Ca3SiO [Imma] by HSE06 → cell volume per atom 20.9 Å3/atom; vs lab value: Ca3SiO (Pnma): volume = 20.98 Å³/atom (diffraction)
HfMnPtRh [F-43m] by r2SCAN → cell volume per atom 16.2 Å3/atom
FeRhF5 [C2/c] by PBE+U → cell volume per atom 13.8 Å3/atom
CoPt3 [C2/m], spins parallel by AM05 → cell volume per atom 14.0 Å3/atom; vs lab value: CoPt3 (Pm-3m): volume = 14.06 Å³/atom (diffraction)
MgNi2 [Fd-3m] by WC → cell volume per atom 12.8 Å3/atom; vs lab value: MgNi2 (P63/mmc): volume = 13.29 Å³/atom (diffraction)
La4Au3Pb [Pmm2] by PBEsol → cell volume per atom 28.1 Å3/atom
Ga2Si4O11 [P-1] by HSE06+D3 → cell volume per atom 13.7 Å3/atom
ordered Ta1.5Nb1.5W2Mo2 [Amm2], Amm2 atomic arrangement with 50% mixed pairs by r2SCAN → cell volume per atom 16.6 Å3/atom
Na4CdAs2 [R-3m], (0001)-plane biaxial strain: +2.4% by PBEsol → cell volume per atom 29.1 Å3/atom
ScPd2Ga4 [R-3m], [11-20] axis strained uniaxially by +2% by PBEsol → cell volume per atom 16.5 Å3/atom
ZnPo [P63mc] by SG4 → cell volume per atom 30.9 Å3/atom; vs lab value: ZnPo (F-43m): volume = 31.39 Å³/atom (diffraction)
BaLaFeSnO6 [Pc] by PBEsol (remark: not the ground state) → cell volume per atom 13.1 Å3/atom
Ag8Al3Ga3 [Pm], Pm order with 42% unlike pairs by r2SCAN → cell volume per atom 16.8 Å3/atom
Mg4SnTe4Se [Cm] by r2SCAN → cell volume per atom 33.9 Å3/atom
Au2BiScSe4 [Amm2] by vdW-DF-cx → cell volume per atom 26.6 Å3/atom
ordered Pd4Te0.5S0.5 [P-4] by HSE06 → cell volume per atom 15.9 Å3/atom
GaAl3As2P2 [Pm], -1.5% uniaxial strain along [010] by r2SCAN → cell volume per atom 21.4 Å3/atom
PtAlO4 [Pmmm] by PET-OMAD-S (machine-learned potential) → cell volume per atom 10.0 Å3/atom
GdY2Zn6Al6 [Fmmm] by PET-OMat-S (machine-learned potential) → cell volume per atom 18.6 Å3/atom
CuAlSe2 [Pmn21] by SG4 → cell volume per atom 21.4 Å3/atom; vs lab value: CuAlSe2 (I-42d): volume = 21.54 Å³/atom (diffraction)
Nb2MoTe6 [C2/m], +1% biaxial strain in the (100) plane by r2SCAN+D3(BJ) → cell volume per atom 27.0 Å3/atom
ordered Ba0.5Ca0.5TiO3 [Pmm2], (100)-plane biaxial strain: -1.2% by HSE06 → cell volume per atom 12.0 Å3/atom
ordered Mg0.25Hg0.75Se0.75Te0.25 [P3m1], (11-20)-plane biaxial strain: +1.5% by r2SCAN → cell volume per atom 30.7 Å3/atom
SbGa3P2As2 [R3m] by GFN1-xTB (tight binding) → cell volume per atom 24.3 Å3/atom
InGa4AlN6 [P3], [0001] axis strained uniaxially by -0.5% by GFN1-xTB (tight binding) → cell volume per atom 13.4 Å3/atom
L12 Ag3In by PBEsol → cell volume per atom 17.7 Å3/atom; vs lab value: volume = 17.79 Å³/atom (diffraction)
Cs4CrGeBr12 [R-3m], [0001] axis strained uniaxially by -1.5% by CHGNet 0.3.0 (machine-learned potential) → cell volume per atom 36.1 Å3/atom
MnCu5Al [P4/mmm] by PBEsol (remark: not the ground state) → cell volume per atom 13.2 Å3/atom
Ba3Sr3Ir3Al2Ga [Cm], +1.6% uniaxial strain along [010] by PBEsol → cell volume per atom 33.6 Å3/atom
VSn4 [I-42m], [100] axis strained uniaxially by +1% by PET-OMat-S (machine-learned potential) → cell volume per atom 24.9 Å3/atom
BaCa6 [R-3] by HSEsol → cell volume per atom 45.3 Å3/atom
SbTeSe4 [C2/c] by rev-vdW-DF2 → cell volume per atom 26.8 Å3/atom